{"compound": "half-Heusler MnCoSb(110)", "space_group": "No. 216", "system": "8.2 Å thick film", "method": "PBE", "calculated energy gap [eV]": 0.00}
{"compound": "Co2GeSi", "space_group": "P21", "system": "(100) surface, 8.9 Å film", "method": "WC", "calculated energy gap [eV]": 0.00}
{"compound": "ordered GaAl0.5In0.5O3", "space_group": "No. 8", "method": "HSE06@PBE", "calculated energy gap [eV]": 3.81}
{"compound": "ordered Cd0.5Hg0.5S", "space_group": "No. 160", "method": "HSE06@PBE", "calculated energy gap [eV]": 1.09}
{"compound": "ordered Sn0.375Si0.5Ge0.125", "space_group": "No. 146", "method": "LDA", "calculated energy gap [eV]": 0.00}
{"compound": "gallium(II) sulfide", "space_group": "No. 166", "system": "2D sheet, 1 ML", "method": "HSE06@PBE", "calculated energy gap [eV]": 3.43, "experiment": "GaS (3-layer polytype, R-3m): band gap = 2.55 eV (film, room-temperature photoluminescence)"}
{"compound": "ilmenite cadmium metastannate(11-20)", "space_group": "No. 148", "system": "8.2 Å thick film", "method": "PBEsol", "calculated energy gap [eV]": 1.23, "experiment": "bulk CdSnO3 (ilmenite, R-3): band gap = 3.07 eV"}
{"compound": "wurtzite boron nitride", "method": "GW (G₀W₀@PBE)", "calculated energy gap [eV]": 6.74, "experiment": "BN (hexagonal, P63/mmc): band gap = 6.5 eV (approximate)"}